Calculated properties

Compound  Space group  System  Functional  Remark  Result  experiment
tetragonal BaHfS₃  P4mm  -  DFT (PBEsol)  -  calculated band-gap energy 0.52 eV  -
monoclinic ordered Sc₀.₈₇₅In₀.₁₂₅N  P2/m  -3.6% uniaxial strain along [001]  RPBE  -  calculated band-gap energy 0.26 eV  -
Hg4STe3  P-4m2  -  Stillinger-Weber (force field)  -  lowest q = 0 optical phonon frequency ν_opt (minus sign if imaginary) 37.30 cm-1  -
tetragonal ordered Sc₀.₅Al₀.₅N  P4/mmm  -0.8% biaxial strain in the (110) plane  DFT-LDA  -  effective mass of electrons 0.17 m_e  -
hexagonal ordered Ba₀.₅Sr₀.₅Mg₂  P6₃mc  -  DFT (PBEsol)  -  V/N 31.4 A^3/atom  -
cubic CaB₆  Pm3̄m  -1.5% uniaxial strain along [001]  DFT (r2SCAN)  -  ρ_calc 2.493 g/cm3; mean nearest-neighbour (NN) spacing 1.855 Å; minimum distance from B to its nearest neighbors 1.640 Å; longest B bond length in the first coordination shell 1.747 Å; average Poisson strain 0.016 %  unstrained CaB6 (CaB6 type, Pm-3m): density 2460 kg/m³
tetragonal BeTe₃  P4̄2₁m  -  DFT (PBE)  -  E_form 0.20 eV/atom  -
tetragonal NbAs  I4₁md  -2.4% biaxial strain in the (001) plane  DFT (PBE)  doubtful  E_strain 19.34 meV/atom  -
Cu6SeS5  Cm  -1.6% biaxial strain in the (010) plane  DFT (r2SCAN)  -  a-axis lattice constant 6.520 Å; lattice parameter b 3.828 Å; unit-cell parameter c 16.21 Å; ρ_calc 5.093 g/cm3; mean nearest-neighbour (NN) spacing 2.208 Å; minimum distance from Se to its nearest neighbors 2.231 Å  -
orthorhombic Na₂Mg₂SiSe  Pmm2  -  DFT (PBEsol)  -  E_form -0.29 eV/atom  -
cubic Ni₃Fe  Fm3̄m  -  MACE-MPA-0 (machine-learned potential)  -  V/N 11.2 A^3/atom  Ni3Fe (Pm-3m): volume 11.14 Å³/atom (diffraction)
diamond cubic Si  Fd-3m  -  DFT-LDA  -  incompressibility 97 GPa  bulk modulus 99 GPa (experimental reference value)